Simulation summary

Within LDA, SnSi3Ge4 (I212121) is found to have a calculated E_gap of 0.41 eV.

Within optB88-vdW, tetragonal silver monoiodide (#129) ((001)-plane biaxial strain: +3%) is found to have a strain-induced change in total energy of 2.821 meV atom⁻¹ and a direction-averaged in-plane stress σip (positive for tension) of 0.447 GPa.

ordered AlP0.25As0.75 (#25) ((001)-plane biaxial strain: +2.25%) was studied in RPBE, where its average electron effective mass equals 0.34 m₀.

Experimentally, LaVO4 (P21/c) has a volume of 13.91 Å³/atom (diffraction). tetragonal LaVO4 (I41/amd) was studied in LDA, where its cell volume per atom equals 14.6 Å^3/atom.

H3 Li1 O3 Si1 (#33) was studied in PBE+D3(BJ), where its heat of formation equals -1.39 eV per atom.

Ni2 Os1 Sn7 (#42) was studied in GGA-PBE, where its heat of formation equals -0.03 eV per atom.

Ge2SSe (P21/c) was studied in optB88-vdW, where its cell volume per atom equals 24.1 Å^3/atom.

CeFeCoGe2 (I-4m2) was studied in PET-OMat-S (machine-learned potential), where its cell volume per atom equals 16.5 Å^3/atom.

Measurements on unstrained CsCl (Pm-3m) find a volume of 34.84 Å³/atom (diffraction). α-CsCl (Pm-3m) (+1.5% biaxial strain in the (001) plane) was studied in AM05, where its cell volume per atom equals 36.0 Å^3/atom.

Within PET-OMat-S (machine-learned potential), ordered Mg0.25Zn0.75O (#156) ((0001) plane strained biaxially by +1%, remaining dimensions unchanged) is found to have a strain-induced change in total energy of 2.159 meV atom⁻¹ and a direction-averaged in-plane stress σip (positive for tension) of 2.791 GPa.

Measurements on SiO2 (phase not stated) find a band gap of 8.6 eV. SiO2 (Ama2) was studied in GGA-PBEsol, where its calculated E_gap equals 5.67 eV.

Al3 Co1 Ni2 (#123) ((001)-plane biaxial strain: +1%) was studied in WC, where its magnetization M equals 0.06 Bohr magnetons per atom.